First-principles data

DFT (PBE) gives ZrMo3Si8 [C222] an electronic DOS in a window of about ±0.4 eV centered on the Fermi energy of 0.402 states/eV per atom.
LDA (VWN) predicts that L10 NiFe (uniaxial strain ε = +1% along [100]) has a total magnetic moment per atom of 1.55 μB per atom. In experiments on unstrained Fe0.5Ni0.5 (alloy, Fm-3m), the saturation moment per atom is 1.65 μB (magnetisation).
DFT (PBE) gives AlB2-type chromium diboride [#191] (at 16 GPa) an electronic DOS in a window of about ±0.2 eV centered on the Fermi energy of 0.776 states/eV per atom, a mean Fermi speed of 2.808 10⁵ m/s, a spin polarisation of the electronic states near the Fermi level of 53.83 %, a largest local magnetic moment (spin contribution) of 0.684 μ_B, a direction-averaged Drude plasma frequency of 5.611 eV and a Drude ħω_p (ab-plane component) of 5.219 eV. Experimentally, CrB2 (P6/mmm) has an ordered moment of 0.5 μB (for Cr, in a cycloidal order, by neutron scattering, on a very thin sample).
DFT (r2SCAN) gives monoclinic Sc3Ga2AlN6 [#8] (at 12 GPa) a distance from N to its farthest first-shell neighbor of 2.140 Å and a volume change of -6.726 %.
PBE+D3(BJ) gives rhombohedral Zr5AsPTe4 [#160] (+2% equibiaxial strain in (0001), other strain components zero) a computed bandgap of 0.00 eV.
MACE-MPA-0 (machine-learned potential) predicts that tetragonal GdIrSi3 [#107] has a heat of formation of -0.82 eV per atom.
rev-vdW-DF2 gives hexagonal ordered InSe0.5S0.5 [#187] a lattice parameter a of 3.972 Å, a c-axis lattice parameter of 16.62 Å, a ρ of 4.981 g/cm³ and an average nearest-neighbour interatomic distance of 2.606 Å.
SevenNet-0 (machine-learned potential) gives tetragonal BaNbMnSb2 [#119] a heat of formation of -0.34 eV per atom.
DFT (PBEsol) gives monoclinic YInSc5N7 [#8] (ε_biax = +2% in the (001) plane) a lattice parameter a of 10.88 Å, a cell length b of 3.288 Å, a c-axis lattice parameter of 9.550 Å, a ρ of 5.145 g/cm³, an average nearest-neighbour interatomic distance of 2.226 Å and a minimum first-shell distance around Y of 2.336 Å.
DFT (r2SCAN) predicts that orthorhombic ordered Hf0.8Ti0.2C [#71] has a lattice parameter a of 3.241 Å, a cell length b of 4.585 Å, a c-axis lattice parameter of 16.19 Å, a ρ of 11.35 g/cm³, an average nearest-neighbour interatomic distance of 2.273 Å and a minimum first-shell distance around Hf of 2.271 Å.
PET-OMAD-S (machine-learned potential) gives orthorhombic W2MoSi6 [#21] (ε_biax = -1.2% in the (100) plane) a lowest optical-branch frequency at the BZ center (negative for an imaginary mode) of 147.8 cm^-1.
PET-OMat-S (machine-learned potential) predicts that rutile cobalt(II) fluoride (ε_biax = -1.5% in the (001) plane) has a cell volume per atom of 11.9 Å³ per atom. Experiment gives unstrained CoF2 (P42/mnm) a volume of 11.68 Å³/atom (diffraction).
HSE06@PBE predicts that KYBiTaO6 [P4mm] has a computed direct band gap of 3.555 eV.
SevenNet-l3i5 (machine-learned potential) gives rhombohedral ordered Zr0.8Ti0.2O2 [#166] a lowest optical-branch frequency at the BZ center (negative for an imaginary mode) of -198.9 cm^-1.
PBE+D3(BJ) predicts that monoclinic hafnium tetrachloride [#13] has a cell volume per atom of 27.3 Å³ per atom. Experimentally, it has a volume of 27.35 Å³/atom (diffraction).
PET-OMat-S (machine-learned potential) predicts that rhombohedral Nb2Ru3 [#166] (remark: without LO-TO splitting) has a highest optical phonon frequency at Γ of 212 cm^-1.
DFT (PBEsol) predicts that tetragonal Mg2CuZnS4 [#99] has a heat of formation of -0.87 eV per atom.
SCC-DFTB (tight binding) gives hexagonal diamond silicon (uniaxial strain ε = +1% along [1-100]) a cell volume per atom of 20.5 Å³ per atom. Experimentally, unstrained Si (Fd-3m) has a volume of 20.02 Å³/atom (diffraction).
DFT (PBEsol) gives tetragonal RhCuAl2 [#123] (ε_biax = +2% in the (001) plane) an electronic DOS in a window of about ±0.2 eV centered on the Fermi energy of 0.354 states/eV per atom, a mean Fermi speed of 6.175 10⁵ m/s, a strain energy of 5.798 meV atom⁻¹ and a mean biaxial stress (tension positive) of 3.373 GPa.
SCAN predicts that rhombohedral CoPdSi4 [#166] has an electronic DOS in a window of about ±0.4 eV centered on the Fermi energy of 0.215 states/eV per atom.
DFT (PBEsol) predicts that orthorhombic ordered Sn0.5Ge0.5O2 [#65] (applied [100]–[001] shear of +2.25%) has a lowest optical-branch frequency at the BZ center (negative for an imaginary mode) of 113.8 cm^-1.
DFT (LDA) gives monoclinic SnPtS4 [#12] (ε_biax = +1% in the (100) plane) a cell volume per atom of 19.7 Å³ per atom.
DFT (LDA) predicts that monoclinic Pd2CoNiO4 [#10] (uniaxial strain ε = -3% along [001]) has a total magnetic moment per atom of 0.09 μB per atom.
DFT (r2SCAN) predicts that monoclinic Ti6CN5 [#12] (ε_biax = -1% in the (100) plane) has a lattice parameter a of 5.235 Å, a cell length b of 8.936 Å, a c-axis lattice parameter of 5.161 Å, a ρ of 5.380 g/cm³, an average nearest-neighbour interatomic distance of 2.095 Å and a minimum first-shell distance around N of 2.102 Å.